{"formula": "SnGeO4(110) surface", "sg": "I41md, no. 109", "case": "film 7.0 angstroms in thickness", "xc": "HSE06@PBE", "ionization energy [eV]": 9.3}
{"formula": "Si4H", "case": "2D form, Br substituted for the outermost H atoms", "xc": "DFT-PBEsol", "ionization energy [eV]": 5.1}
{"formula": "diarsenic trisulfide", "sg": "P-1, no. 2", "case": "2D form, 2-layer slab", "xc": "HSE06@PBE", "ionization energy [eV]": 6.1}
{"formula": "wurtzite zinc monoxide(10-10) surface", "sg": "P63mc, no. 186", "case": "film 8.5 angstroms in thickness", "lab value": "ionisation energy 7.82 eV ((10-10) face)", "xc": "PBE+D4", "ionization energy [eV]": 5.8}
{"formula": "InGaAsSb(11-20) surface", "sg": "P3m1, no. 156", "case": "film 4.3 angstroms in thickness", "xc": "B3LYP", "ionization energy [eV]": 5.7}
{"formula": "gallium monosulfide", "case": "2D form", "xc": "DFT-PBE", "ionization energy [eV]": 6.3}
{"formula": "monoclinic aluminum orthoniobate(100) surface", "case": "film 5.8 angstroms in thickness", "xc": "DFT-PBEsol", "ionization energy [eV]": 7.6}
{"formula": "niobia(010) surface", "sg": "Pmmn, no. 59", "case": "film 6.4 angstroms in thickness", "lab value": "Nb2O5 (phase not stated): ionisation energy 7.79 eV", "xc": "BLYP", "ionization energy [eV]": 5.6}
{"formula": "Bi2InSbTe6", "sg": "Cm, no. 8", "case": "2D form, 1-layer", "xc": "DFT (LDA)", "remark": "doubtful", "ionization energy [eV]": 5.4}
{"formula": "Ge2SiP3", "sg": "Cm", "case": "sheet, 1 layer", "xc": "r²SCAN+rVV10", "ionization energy [eV]": 5.9}
{"formula": "WMoSSe3", "sg": "Cm, no. 8", "case": "2D form, 2-layer slab", "xc": "r²SCAN+D3(BJ)", "ionization energy [eV]": 5.5}
{"formula": "Li2TaSbO6(11-20) surface", "sg": "R-3, no. 148", "case": "film 5.2 angstroms in thickness", "xc": "DFT-r2SCAN", "ionization energy [eV]": 6.9}
{"formula": "fergusonite YNbO4", "sg": "C2/c", "case": "(110) surface, 14.4 Å film", "xc": "optB88-vdW", "ionization energy [eV]": 5.6}
{"formula": "Ga2PAs(100) surface", "sg": "C2/m, no. 12", "case": "film 6.6 angstroms in thickness", "xc": "DFT-PBE", "ionization energy [eV]": 5.4}
{"formula": "YZnPO(11-20) surface", "sg": "R-3m, no. 166", "case": "film 3.8 angstroms in thickness", "xc": "DFT-PBEsol", "ionization energy [eV]": 4.8}
{"formula": "WMo2S6", "case": "2D form", "xc": "DFT-PBEsol", "ionization energy [eV]": 5.9}
{"formula": "4H-carborundum(10-10) surface", "sg": "P63mc, no. 186", "case": "5.3 Å film with H-terminated surfaces", "xc": "HSE06@PBE", "ionization energy [eV]": 5.7}
{"formula": "Pb3SeTe2", "sg": "P-3m1", "case": "(10-10) surface, 11.6 Å film", "xc": "DFT (LDA)", "ionization energy [eV]": 4.7}
{"formula": "delta-GaSe", "sg": "P63mc", "case": "sheet, 4 layers", "lab value": "GaSe (phase not stated): ionisation energy 5.4 eV", "xc": "DFT (LDA)", "ionization energy [eV]": 5.4}
{"formula": "Sn2PtS2Se4", "sg": "Cm, no. 8", "case": "2D form, 1-layer", "xc": "rev-vdW-DF2", "ionization energy [eV]": 5.9}
{"formula": "SnGeN2", "sg": "Ima2", "case": "(010) surface, 7.8 Å film", "xc": "DFT (LDA)", "ionization energy [eV]": 5.1}
{"formula": "MgSn3O4", "sg": "I4mm, no. 107", "case": "2D form, 2-layer slab", "xc": "PBE0@PBE", "remark": "doubtful", "ionization energy [eV]": 6.0}
{"formula": "In2Ga3As5(11-20) surface", "sg": "R3m, no. 160", "case": "film 8.2 angstroms in thickness", "xc": "r²SCAN+D3(BJ)", "ionization energy [eV]": 5.2}
{"formula": "HfSe2", "case": "sheet", "xc": "DFT (LDA)", "ionization energy [eV]": 5.8}
{"formula": "NaBiO2(001) surface", "sg": "P21/m, no. 11", "case": "film 19.4 angstroms in thickness", "xc": "HSEsol", "remark": "doubtful: the cells may differ in a second way, such as a distortion that only some of them made, so their differences needn't come from the stated change", "ionization energy [eV]": 4.8}
{"formula": "CsLuS2", "sg": "R-3m", "case": "(11-20) surface, 7.9 Å film", "xc": "HSE06@PBE", "ionization energy [eV]": 4.9}
{"formula": "Mo3Se2STe3", "case": "2D form", "xc": "DFT-r2SCAN", "remark": "doubtful", "ionization energy [eV]": 5.5}
{"formula": "InGa3As4(010) surface", "sg": "Cm, no. 8", "case": "film 10.4 angstroms in thickness", "xc": "DFT-PBE", "ionization energy [eV]": 5.0}
{"formula": "germanium-I(001) surface", "case": "4.3 Å film with H-terminated surfaces", "xc": "PBE+D3(BJ)", "ionization energy [eV]": 5.4}
{"formula": "hafnium zirconate(110) surface", "sg": "I41/a, no. 88", "case": "film 7.1 angstroms in thickness", "xc": "WC", "ionization energy [eV]": 5.8}
{"formula": "TaVO5", "sg": "P21/m", "case": "(010) surface, 7.5 Å film", "xc": "vdW-DF2", "ionization energy [eV]": 6.8}
{"formula": "BiSbS3", "sg": "Cm, no. 8", "case": "2D form, 3-layer slab", "xc": "PBE+D3", "remark": "doubtful", "ionization energy [eV]": 6.1}